Calculated properties

Crystal, Symmetry, measured, Functional, Atomic volume [Å^3/atom]
CuGePTe, R3m, -, r²SCAN+rVV10, 22.8
potassium nonachlorodimolybdate(III), P63/m, volume = 25.91 Å³/atom (diffraction), r²SCAN+U+rVV10, 26.5
Cu6La2Sr, P6/mmm, -, r²SCAN, 21.1
Hf2ZrSi2, Pmc21, -, r²SCAN, 18.2
Sr3GeN3, R-3, -, r²SCAN, 18.9
Pt3Ta2S8, Pbam, -, r²SCAN+rVV10, 19.8
CuY2Te, Cmcm, -, r²SCAN+rVV10, 25.2
Cu5Ge, R32, -, PBEsol, 11.9
Hg4GeS6, Cc, -, HSE06, 24.5
Al4SiO8, C2/m, -, PBEsol, 9.6
RhN, Fm-3m, -, r²SCAN, 10.0
barium magnesium fluoride, Cmcm, "BaMgF4 (Cmc21): volume = 14.44 Å³/atom (100 K, diffraction)", r²SCAN, 14.1
TmGaTe2, R-3m, -, r²SCAN+rVV10, 29.9
V2Ti3O9, C2/c, -, HSE06, 10.3
PZT 60/40, Cm, -, HSE06, 13.8
AlSiCN, P3m1, -, r²SCAN, 10.4
ScHBr2, P63/mmc, -, rev-vdW-DF2, 19.2
HfWO5, C2/c, -, HSE06, 17.4
Mg2Sc2Y, I4/mmm, -, PBEsol, 24.5
dihafnium nitride, P42/mnm, -, r²SCAN+rVV10, 15.2
Co4FeMn3, P4/mmm, -, r²SCAN, 11.5
monoclinic Cu2SiS3, Cc, -, r²SCAN, 17.4
CdSiAsP, I212121, -, r²SCAN, 22.5
Ti2HfN2, R-3m, -, r²SCAN, 12.1
Mg2TeSe, R3m, -, r²SCAN, 29.8
ZnVZr, I4/mmm, -, r²SCAN+rVV10, 17.3
MoTa4As4, I4/m, -, PBEsol, 17.8
SnAuCsSe3, C2/m, -, HSEsol, 33.6
Sc2TiO5, Cmc21, -, r²SCAN+U, 12.5
SnMn2MgO6, R3, -, r²SCAN+U+rVV10, 10.7
Zn8Se7S, F-43m, -, HSE06, 22.7
In5ZnLu6O18, Cm, -, r²SCANh, 13.2